Simulation summary

crystal	space group	system	method	remark	result	observed
monoclinic ordered WS1.4Se0.6	#8	sheet, thickness of 2 layers	DFT (LDA)	doubtful	electron affinity 4.08 eV	-
tetragonal RbBe4As3 (rubidium beryllium arsenide)	#123	Va_Be^0 defect, 32-atom supercell	DFT (PBEsol)	-	calculated gap between filled and empty levels 0.000 eV	-
tetragonal Mn-Pt-Pd compound MnPt14Pd	#123	Va_Pt^0 defect (site 4 of 5), 32-atom supercell	HISS	-	density of states within about 0.4 eV of the Fermi level 0.505 states/eV per atom; spin polarisation near the Fermi level -42.46 %; largest spin moment on one atom 4.425 μB	-
HfS3	P21/m	-	r²SCAN+rVV10	-	lattice constant a 5.105 Å; lattice constant b 3.596 Å; lattice constant c 8.984 Å	a = 5.092, b = 3.595, c = 8.967 Å (diffraction, on the paper's own axes)